DFT results

## CaO2 [I4/mmm, tetragonal]
HSE results
computed minimum direct energy gap: 5.05 eV

## Sr3B2S6 [C2/c, monoclinic]
HSE results
computed minimum direct energy gap: 3.34 eV
density ρ: 3.06 g/cm³
decomposition energy (negative if stable): -3 meV/atom

## Ba3Mn2RuO9 [R3m, rhombohedral]
r²SCAN+U results
computed minimum direct energy gap: 0.49 eV

## CrBrCl2 [C2/m, monoclinic]
HSE results
computed minimum direct energy gap: 3.49 eV

## Bi3SbO7 [P-1, triclinic]
r²SCANh results
computed minimum direct energy gap: 3.69 eV
computed band gap in the presence of spin-orbit coupling: 3.33 eV
density ρ: 8.70 g/cm³
decomposition energy (negative if stable): -9 meV/atom
lab value: band gap = 2.71 eV (powder, UV-vis diffuse reflectance)

## Au2BrCl3 [P-1, triclinic]
HSE results
computed minimum direct energy gap: 0.40 eV

## VRe2O9 [P4/ncc, tetragonal]
HSE results
computed minimum direct energy gap: 3.64 eV

## Cs2TeO4 [Pnma, orthorhombic]
HSE results
computed minimum direct energy gap: 4.92 eV

## Mg2Al2Te2S3 [P-3m1]
HSE results
computed minimum direct energy gap: 3.65 eV
computed band gap in the presence of spin-orbit coupling: 2.69 eV

## chalcopyrite BeGeP2
HSE results
computed minimum direct energy gap: 1.90 eV

## Sr2ZnMoO6 [P21/c, monoclinic]
HSE results
computed minimum direct energy gap: 3.85 eV

## K2TeS4 [P1, triclinic]
HSE results
computed minimum direct energy gap: 2.33 eV

## PtSnTe [P213]
HSE results
computed minimum direct energy gap: 0.55 eV
density ρ: 10.64 g/cm³
decomposition energy (negative if stable): 14 meV/atom

## GeSi7 [P-43m, cubic]
HSE results
computed minimum direct energy gap: 0.96 eV
density ρ: 2.73 g/cm³
decomposition energy (negative if stable): 6 meV/atom

## RhSnTe [P21/c, monoclinic]
HSE results
computed minimum direct energy gap: 0.65 eV

## anti-Ruddlesden–Popper Ca4As2O [I4/mmm]
HSE results
computed minimum direct energy gap: 2.19 eV
computed band gap in the presence of spin-orbit coupling: 1.85 eV

## Er2Cu(SO4)2(TeO3)2 [P-1]
r²SCAN+U results
remark: 4f levels left out
computed minimum direct energy gap: 2.70 eV

## Cu2InGaS4 [I-42m]
HSE results
computed minimum direct energy gap: 1.47 eV

## rutile TiO2 [P42/mnm, tetragonal]
r²SCAN results
computed minimum direct energy gap: 2.22 eV
lab value: smallest direct gap = 3.2 eV (rutile)

## wurtzite MgSe [P63mc]
HSE results
computed minimum direct energy gap: 3.63 eV
lab value: MgSe (zinc blende, F-43m): band gap = 4.05 eV (300 K)

## V2SiO4 [Fd-3m, cubic]
HSE results
computed minimum direct energy gap: 3.07 eV
density ρ: 4.65 g/cm³
decomposition energy (negative if stable): -41 meV/atom

## Hg2SnSe4 [I-4, tetragonal]
HSE results
computed minimum direct energy gap: 1.01 eV

## calcite-type GaBO3 [R-3c, rhombohedral]
HSE results
computed minimum direct energy gap: 6.26 eV

## AgPt2Se3 [P-3m1, trigonal]
HSE results
computed minimum direct energy gap: 0.68 eV
computed band gap in the presence of spin-orbit coupling: 0.50 eV